According to HSE06, ordered Cd₀.₈Hg₀.₂Se₀.₂Te₀.₈ [I4̄, no. 82] (-2.4% uniaxial strain along [110]) (remark: without LO-TO splitting) has a highest Γ-point phonon frequency of 172 cm⁻¹.
At the MACE-MPA-0 (machine-learned potential) level, CuInSiO₄ [Imma, no. 74] (remark: without LO-TO splitting) shows a highest Γ-point phonon frequency of 907 cm⁻¹.
In experiments on HgTe (zinc blende, F-43m), the highest zone-centre phonon is 116 cm⁻¹ (film, 1.5 K, resonant Raman scattering). According to PBEsol, HgTe [F4̄3m, no. 216] (remark: without LO-TO splitting) has a highest Γ-point phonon frequency of 109 cm⁻¹.
At the r2SCAN level, LaPdGe₂Sn [I4mm, no. 107] (remark: without LO-TO splitting) shows a highest Γ-point phonon frequency of 216 cm⁻¹.
According to PBEsol, Ca2YCu3 [P4/mmm] (remark: without LO-TO splitting) has a highest Γ-point phonon frequency of 186 cm⁻¹.
At the HSE12s level, MgLaCu₂ [Fm3̄m, no. 225] (+2.4% biaxial strain in the (111) plane) (remark: without LO-TO splitting) shows a highest Γ-point phonon frequency of 219 cm⁻¹.
According to HSE06, CsKLi4AsP [Pmm2] (on the lattice of CsRbLi4AsP) (remark: without LO-TO splitting) has a highest Γ-point phonon frequency of 455 cm⁻¹.
According to r2SCAN, Z phase (TaCrN) (+1.5% biaxial strain in the (001) plane) (remark: without LO-TO splitting) has a highest Γ-point phonon frequency of 588 cm⁻¹.
According to PBEsol, AgAl₅ [P3̄m1, no. 164] (remark: without LO-TO splitting) has a highest Γ-point phonon frequency of 316 cm⁻¹.
At the PBEsol level, Cu4TiS4 [I-42m] (remark: without LO-TO splitting) shows a highest Γ-point phonon frequency of 448 cm⁻¹.
At the r2SCAN+D3(BJ)-ATM level, SrTiSi₂O₇ [Cmcm, no. 63] (remark: without LO-TO splitting) shows a highest Γ-point phonon frequency of 1258 cm⁻¹.
According to PBEsol, L12 Pt₃Sn [Pm3̄m, no. 221] (+1% biaxial strain in the (111) plane, other dimensions held) (remark: without LO-TO splitting) has a highest Γ-point phonon frequency of 167 cm⁻¹.
In the lab, unstrained PbO2 (P42/mnm) shows a highest zone-centre phonon of 653 cm⁻¹ (Raman). According to r2SCAN, β-PbO2 [P42/mnm] (+1.5% uniaxial strain along [100]) (remark: without LO-TO splitting) has a highest Γ-point phonon frequency of 636 cm⁻¹.
At the PBEsol level, NbCoNiAl [F-43m] (at 3 GPa) (remark: without LO-TO splitting) shows a highest Γ-point phonon frequency of 321 cm⁻¹.
According to r2SCAN, Pt₂Pd₂Mg [Immm, no. 71] (on the lattice of Pt2Pd2Zn) (remark: without LO-TO splitting) has a highest Γ-point phonon frequency of 299 cm⁻¹.
At the PBEsol level, Ti₃InN [Cmmm, no. 65] (remark: without LO-TO splitting) shows a highest Γ-point phonon frequency of 679 cm⁻¹.